rVV10 gives C2As4O4Se3 [No. 15] an effective mass of electrons of 1.45 mₑ.
HLE17 predicts that Bi2O2Se [No. 139] (-1.6% uniaxial strain along [100]) has an effective mass of electrons of 0.21 mₑ. Measurements on unstrained Bi2O2Se (body-centred tetragonal, I4/mmm) find an electron mass of 0.14 m_e (single crystal, in the basal plane, 10 K, ARPES).